Computed values

Task: estimate the r²SCAN result for AgCd2AlS4 [I-42m].
Answer: net moment 0.00 μB/atom

Task: estimate the r²SCAN's bands fitted to HSE06's (with spin-orbit coupling) result for Ag2InGaS4 [I-4, no. 82].
Answer: band gap of the bands used, in HSE06 with spin-orbit coupling 1.83 eV

Task: estimate the DD-RSH-CAM with spin-orbit coupling result for ZnSnNb2O8 [C2/c, no. 15].
Answer: computed band gap 5.69 eV

Task: estimate the r²SCAN+rVV10 result for GaSI [Pca21] (remark: without LO-TO splitting).
Answer: top optical phonon 366 cm-1

Q: What does r²SCAN give for cubic BaZrO3 [Pm-3m]?
A: The electronic permittivity by r2SCAN is 4.48.
Measurements on it find an electronic permittivity of 4.

Task: estimate the HSE result for TlCuThSe3 [Cmcm, no. 63].
Answer: computed least direct gap 2.62 eV, density 7.27 g/cm³ and energy above competing phases -48 meV/atom

Task: estimate the HSE result for CsCd4As3 [P4/mmm].
Answer: volume 28.4 Å³/atom
As measured, it has a volume of 27.29 Å³/atom (200 K, diffraction).

Task: estimate the r²SCAN result for Mn2FeAl3 [P4/mmm, no. 123].
Answer: mean ε2 of the transitions between bands from 800 to 2500 nm 36.7, mean absorption of a small sphere in water from 700 to 1350 nm 5.0 μm² per μm³ and mean absorption of a small sphere in water from 400 to 700 nm 17.9 μm² per μm³

Q: What does r²SCAN, for the best-conducting or the mean polarisation give for Ca2Rh3Ga [R-3m, no. 166] (remark: above a zero of ε1 at 1.37 eV that is too damped to count)?
A: The energy of the lowest plasmon for the best-conducting or the mean polarisation is 8.92 eV.

Task: estimate the r²SCAN result for the (001) surface of InZr2Te4 [C2/m].
Answer: work function 3.89 eV

Q: What does r²SCAN give for spinel MnRh2O4?
A: The mean screening shift of O 1s is 0.54 eV.

Task: estimate the r²SCAN result for GaTi3N4 [Pm-3m, no. 221].
Answer: shear modulus 151 GPa and Young's modulus 380 GPa